Calculated properties

According to HSE, CrAl4 [I4/m] has a calculated band-gap energy of 0.00 eV.

At the revPBE0 level, CaTiPb2O6 [F-43m, #216] shows a calculated band-gap energy of 4.32 eV.

At the LAK level, SnC2N2O2 [P-1, #2] shows a calculated band-gap energy of 3.41 eV.

At the HSE level, YRu2Cd3 [P6/mmm, #191] (pressure: 15 GPa) shows a calculated band-gap energy of 0.00 eV.

According to HSE06+D3(BJ), C12H4N4S3 [Pna21] has a calculated band-gap energy of 1.94 eV.

According to GGA-PBEsol, Ag2CdSiS2Se2 [C2, #5] has a calculated band-gap energy of 0.63 eV.

According to r²SCAN, ordered Ge0.5Sn0.5Se0.75Te0.25 [P4mm, #99] has a calculated band-gap energy of 0.33 eV.

According to GGA-PBEsol, Pt4Cu5Al3 [P3m1, #156] (at the lattice parameters of Ag4Cu5Al3) has a calculated band-gap energy of 0.00 eV.

According to HSE, BSc3N4 [Imm2, #44] has a calculated band-gap energy of 2.81 eV.

According to SG4, SbSeCl [P2_1/m, #11] has a calculated band-gap energy of 0.72 eV.

According to HSE, Ge7Se6Te [C2/m, #12] (pressure: 1.5 GPa) has a calculated band-gap energy of 0.17 eV.

According to WC, Co3PtNi2 [P3m1, #156] has a calculated band-gap energy of 0.00 eV.

At the HSE level, ScBiO3 [Cc] (at 2.5 GPa) shows a calculated band-gap energy of 3.75 eV.

At the HSE level, Sr2Ni3ZnGe4 [P-4m2, #115] (at the lattice parameters of Sr2Pt3ZnGe4) shows a calculated band-gap energy of 0.00 eV.

At the DD-RSH-CAM level, scheelite lutetium orthovanadate shows a calculated band-gap energy of 5.55 eV. Measurements on LuVO4 (I41/amd) find a band gap of 3.87 eV (luminescence excitation spectra).

According to WC, TiVN2 [R-3m, #166] (uniaxially strained by +1.2% along [11-20]) has a calculated band-gap energy of 0.00 eV.

According to r2SCAN+rVV10, YCoZn4 [F-43m, #216] has a calculated band-gap energy of 0.29 eV.

According to HISS, TaPt3 [Fm-3m, #225] has a calculated band-gap energy of 0.00 eV.

At the r²SCAN level, Ba5YC6 [C2/m] (+0.75% uniaxial strain along [010]) shows a calculated band-gap energy of 0.00 eV.

According to HSE, MgLa2FeO6 [C2/m, #12] (pressure: 4 GPa) has a calculated band-gap energy of 2.79 eV.

According to MS-PBEl, trimanganese silicide [Fm-3m, #225] (+1% isotropic strain within the (001) plane) has a calculated band-gap energy of 0.00 eV. When unstrained Mn3Si (Fm-3m) is measured, the band gap is 0 eV (a metal, no gap).

According to HSE06+D3, C4H5BrN2O [P-1, #2] (-1% isotropic strain within the (001) plane) has a calculated band-gap energy of 5.16 eV.

According to r²SCAN, PbCdSTe [R3m, #160] (-1.5% isotropic strain within the (0001) plane) has a calculated band-gap energy of 0.32 eV.

At the GW (G0W0@HSE06) level, ε-indium monoselenide shows a calculated band-gap energy of 1.49 eV. As measured, InSe (P-6m2) has a band gap of 1.31 eV (4 K, near-band-edge photoluminescence peak).